HSE06@PBE run on alpha-GeSe in Pnma, sheet, 1 layer finished: ionization potential = 4.75 eV [observed: GeSe (orthorhombic (GeS-type, Pnma)): ionisation energy 5.47 eV (photoemission)]
PBE+D3 run on rock-salt magnesium oxide finished: calculated smallest direct gap = 4.740 eV [observed: band gap 8.0 eV (probably optical gap)]
PET-MAD-S 1.6+D3(BJ) (machine-learned potential) run on orthorhombic Al2GaIn2Sb5 in No. 44 finished: shear modulus (Hill average) = 24.12 GPa, Young's modulus (Hill average) = 61.99 GPa, Poisson's ratio (Hill average) = 0.285, Vickers hardness (empirical estimate) = 3.642 GPa, longitudinal speed of sound in a polycrystal = 3.942 km/s, transverse speed of sound in a polycrystal = 2.162 km/s
r²SCAN+rVV10 run on orthorhombic carbon in No. 69, two-dimensional crystal, layer count 4 finished: cleavage energy = 0.41 J/m²
LDA run on 2H-tin disulfide in No. 164, two-dimensional crystal, layer count 2 finished: ionization potential = 6.92 eV [observed: SnS2 (P-3m1): ionisation energy 6.44 eV (single crystal, 300 K, slight surface contamination, possible band bending, XPS)]
PBE+D3(BJ) run on monoclinic HfS6Zr2 in No. 12, two-dimensional crystal, 1L finished: mean distance to the nearest neighbour = 2.551 Å, height between the outermost atoms = 2.923 Å, lattice constant a = 3.635 Å, lattice constant b = 18.88 Å
PBE run on tetragonal CaO6SrTi2 in No. 121, neutral O vacancy (V_O) (site 2 of 2), 40-atom simulation cell (remark: doubtful: the moment doesn't fit the electron count, so bands are partly filled on this k-mesh) finished: calculated widest gap near the Fermi level = 2.425 eV, calculated gap between filled and empty levels = 0.000 eV
PBEsol run on Al4As3Sb in Cm, neutral Al vacancy (site 2 of 4), under +1.2% of biaxial strain in the (10-10) plane (on the ordered crystal's own axes), 32-atom cell, from the pure elements (remark: doubtful) finished: formation energy = 3.44 eV
LAK run on cubic cesium aluminate in No. 227, Hg incorporated on the Al sublattice (Hg_Al), substituted fraction x = 1/8 finished: net spin moment of the cell = 1 μB, largest spin moment on one atom = 0.207 μB
PBE+D3(BJ) run on monoclinic HfS2Se2Sn in No. 6 finished: volume = 23.9 Å³ per atom
PBE run on trigonal IrNi5Pt2Si4 in No. 156 finished: formation energy = -0.48 eV per atom
PBE run on SSeSi, two-dimensional crystal (remark: doubtful) finished: ionization potential = 5.83 eV
LDA run on delta-MoN in P63mc, Cl substituting for N (site 2 of 2), 1 in 16 finished: density of states within about 0.4 eV of the Fermi level = 0.435 states/eV per atom
MEAM (force field) run on monoclinic CoCu in No. 10, (001) slab, d_slab = 22.3 Å finished: surface energy = 1.37 J/m²
PW91 run on 3C-aluminum nitride finished: volume = 10.7 Å³ per atom [observed: AlN (P63mc): volume 10.43 Å³/atom (diffraction)]
LDA run on orthorhombic Mg3S3TeZn in No. 38 finished: hole mass (harmonic mean over directions) = 0.329 m_e, energy of mixing from Zn4S3Te and Mg4S3Te in the Amm2 structure = -23.40 meV/atom
r2SCAN run on monoclinic FeNi in No. 5, Co incorporated on the Fe sublattice (Co_Fe) (site 2 of 3), 8.33% Co doping finished: density of states within about 0.4 eV of the Fermi level = 0.676 states/eV per atom, spin polarisation near the Fermi level = -61.12 %, net spin moment of the cell = 41.75 μB, largest spin moment on one atom = 3.010 μB
PBE run on rhombohedral C2HfTa in No. 166, (11-20) slab, d_slab = 6.4 Å finished: work function = 3.46 eV
LDA run on NbMn in Cmmm, (010) surface, 11.1 Å film (remark: doubtful: it includes the strain energy of another functional's geometry) finished: surface energy = 2.55 J/m²
PBEsol run on tetragonal LaOF in P4/nmm finished: calculated widest gap near the Fermi level = 4.644 eV, calculated gap between filled and empty levels = 4.644 eV
r2SCAN run on trigonal Bi2Ga2InSb in No. 156, Si incorporated on the Ga sublattice (Si_Ga) (next to 4 Bi), substituted fraction x = 1/8 finished: lattice constant a = 4.553 Å, lattice constant c = 11.14 Å, mean distance from the doped site to its 4 nearest neighbours = 2.754 Å, change in volume per atom = 0.577 %
PBE run on monoclinic Au2P3 in No. 12, neutral N interstitial (N_i), Au-rich limit, 30-atom supercell (remark: doubtful: it includes the strain energy of another functional's geometry) finished: formation energy = 1.97 eV
PBE run on hexagonal titanium arsenide in No. 194 finished: volume = 17.5 Å³ per atom
r2SCAN run on TiVC2 in R-3m, neutral C interstitial, 28-atom cell, from the pure elements finished: formation energy = 3.32 eV
r2SCAN run on Y2Pd2Pb in P4/mbm, (100) surface, 3.9 Å film finished: mean distance to the nearest neighbour = 2.849 Å, distance between the film's outermost nuclei = 2.147 Å, shortest distance between two atoms = 2.787 Å
PBEsol run on cubic thallium vanadium sulfide in No. 217, N incorporated on the S sublattice (N_S), substituted fraction x = 1/16 finished: lattice constant a = 7.368 Å, mean distance from the doped site to its nearest neighbour = 1.648 Å, change in volume per atom = -2.717 %
PET-OMat-S (machine-learned potential) run on rhombohedral Fe3GaO6 in No. 146 finished: transverse speed of sound in a polycrystal = 3.972 km/s, elastic Debye temperature = 604.3 K
r2SCAN run on hexagonal GST124 in No. 166, (10-11) slab, d_slab = 11.2 Å (remark: doubtful: it includes the strain energy of another functional's geometry) finished: surface energy = 0.21 J/m²
revPBE run on CsCl-type RuSi, (110) slab, d_slab = 10.3 Å finished: density of states within about 0.2 eV of the Fermi level = 0.349 states/eV per atom
r2SCAN run on orthorhombic InNiPdSb in No. 31, (100) slab, d_slab = 3.6 Å finished: mean distance to the nearest neighbour = 2.480 Å, distance between the film's outermost nuclei = 2.982 Å, shortest distance between two atoms = 2.452 Å
PBE run on Na2TaNbO6 in Fm-3m finished: bulk modulus = 188 GPa
PBE+D3(BJ) run on orthorhombic ordered Zr0.75Ti0.25Se2 in No. 25, two-dimensional crystal, 1L finished: mean distance to the nearest neighbour = 2.558 Å, height between the outermost atoms = 6.101 Å, lattice constant a = 3.700 Å, lattice constant b = 10.51 Å